DFT results

Compound, Symmetry, System, measured, Theory, Remark, Result
ScBaP, P4/nmm, -, -, hybrid DFT (HSE06), -, cell volume per atom 32.0 Å^3/atom
AgCd2Y3, P4/mmm, -, -, DFT (r2SCAN), -, cell volume per atom 25.3 Å^3/atom
SbPO2F6, P-1, -, -, HSE06+D3(BJ), -, calculated min. direct gap 7.072 eV; GH 5.69 GPa; polycrystalline Young's modulus (Hill) 14.59 GPa; Poisson's ratio (Voigt–Reuss–Hill average) 0.281
AgInTeSe, P1, -, -, DFT (LDA), -, "near-Fermi-level density of states (DOS, window half-width ≈ 0.4 eV) 0.401 states/eV per atom; formation energy referenced to the R-3m phases of AgInSe2 and AgInTe2 12.81 meV per atom"
SiO2, C2221, [100]–[010] shear strain: +2.4%, "unstrained SiO2 (phase not stated): electronic permittivity 2.37; unstrained SiO2 (quartz): refractive index 1.544 (at 589 nm, single tabulated index)", DFT (PBEsol), -, lowest zone-centre optic mode frequency (negative when imaginary) 41.74 1/cm; ε∞ (isotropic average) 2.229; directionally averaged long-wavelength refractive index 1.493
Sn2LaBaO6, Fm-3m, -, -, DFT (PBEsol), -, lowest zone-centre optic mode frequency (negative when imaginary) -213.6 1/cm
TiNbMoSi5, P4/mmm, on the lattice of TiNbMoAl5, -, hybrid DFT (HSE06), -, calculated Eg 0.00 eV
PdSiTe, F-43m, on the lattice of PdGeTe, -, DFT (PBEsol), -, ρ(300 K) 47.1 uOhm cm
LuNaS2, R-3m, (0001) in-plane biaxial strain of +1.5%, "unstrained LuNaS2 (R-3m): volume 21.69 Å³/atom (300 K, diffraction)", PET-MAD-S 1.6 (machine-learned potential), -, cell volume per atom 22.0 Å^3/atom
MgCaPH, P4/nmm, -, -, PET-OMAD-S (machine-learned potential), -, GH 29.73 GPa; polycrystalline Young's modulus (Hill) 73.32 GPa; c11 118.2 GPa; c12 12.27 GPa; c13 33.95 GPa; c33 45.60 GPa
ordered Mg0.25Zn0.75Se0.5Te0.5, P3m1, -, -, DFT (PBEsol), -, cell volume per atom 26.2 Å^3/atom
ordered In0.5Al0.5N, P-4m2, 1.5 GPa, -, PET-MAD-S 1.6 (machine-learned potential), doubtful, lattice thermal conductivity (κxx + κyy + κzz)/3 at room temperature 117.4 W m⁻¹ K⁻¹; κL perpendicular to c at room temperature 133.0 W m⁻¹ K⁻¹; c-axis lattice thermal conductivity at room temperature 86.13 W m⁻¹ K⁻¹; direction-averaged lattice contribution to the thermal conductivity at room temperature with every element isotopically pure 118.9 W m⁻¹ K⁻¹
ordered Cd0.4Zn0.6S0.6Se0.4, Imm2, "under biaxial strain of +3% in the (010) plane, other dimensions fixed", -, DFT (r2SCAN), without LO-TO splitting, highest phonon wavenumber at q = 0 (without LO–TO splitting) 289 1/cm
AlScIn2As4, R3m, -, -, PET-OMAD-S (machine-learned potential), -, cell volume per atom 26.7 Å^3/atom
PbCaF6, R-3, -, -, HSE06+BSE, -, binding energy of the lowest zero-momentum exciton 1.681 eV; E_opt (first bright exciton) 3.244 eV; refractive index at 589 nm including excitonic effects 1.771
AlB2P2As, I-4m2, -, -, DFT (PBEsol), -, bulk elastic modulus 124 GPa
hexagonal WC, P-6m2, -, -, optPBE-vdW, without LO-TO splitting, highest phonon wavenumber at q = 0 (without LO–TO splitting) 596 1/cm
Ba2Lu2O5, P4/mmm, -, -, LC-ωPBE+SOC, -, calculated min. direct gap 8.627 eV
Sr3SeTe2, P-3m1, -, -, PET-OMAD-S (machine-learned potential), -, c44 31.03 GPa; Poisson's ratio (Voigt–Reuss–Hill average) 0.246; polycrystalline longitudinal elastic wave velocity vl 3.715 km s⁻¹; transverse acoustic velocity vT in polycrystalline form 2.157 km s⁻¹; Debye temperature from elastic wave velocities 220.3 K
Pb4HgS5, R-3m, -, -, TASK, -, calculated Eg 1.22 eV
TaPt2, Cmcm, +3% shear strain between [001] and [100], -, DFT (LDA), -, "near-Fermi-level density of states (DOS, window half-width ≈ 0.2 eV) 0.413 states/eV per atom"
Ta2Si, I4/mcm, (001) in-plane biaxial strain of +3%, -, DFT (r2SCAN), -, cell volume per atom 16.6 Å^3/atom
Pd2MgBa, R-3m, -, -, SOGGA, -, cell volume per atom 24.0 Å^3/atom
Ni3Mo, R-3m, -, -, hybrid DFT (HSE06), doubtful: the cell isn't fully relaxed; without LO-TO splitting, highest phonon wavenumber at q = 0 (without LO–TO splitting) 255 1/cm
Nb2Ca2O7, C2/m, -, -, DFT (r2SCAN), -, mean nearest-neighbour (NN) distance of niobium for a coordination number of 4 1.873 Å
ordered Cd0.5Hg0.5S0.25Te0.75, Pmm2, -, -, PET-OMAD-S (machine-learned potential), -, cell volume per atom 31.9 Å^3/atom
SnMnSr, P4/nmm, cell parameters taken from BaMnSn, -, rev-vdW-DF2, doubtful: the gap is so narrow that the bands may be crossed or inverted, calculated Eg 0.07 eV
ScInSb2S6, R3m, -3% biaxial strain in the (0001) plane, -, rMS-RPBEl, -, calculated min. direct gap 1.006 eV
Ti2HfSiC4, P3m1, -, -, PET-OMat-S+D3(BJ) (machine-learned potential), -, bulk elastic modulus 162 GPa
InAl5As3Bi3, P3m1, -, -, revM11, -, calculated min. direct gap 4.098 eV
AlAg4, Immm, -, -, WC, -, "near-Fermi-level density of states (DOS, window half-width ≈ 0.2 eV) 0.242 states/eV per atom"
Pt3GeSi2, C222, on the lattice of Pt3PdSi2, -, hybrid DFT (HSE06), -, calculated Eg 0.00 eV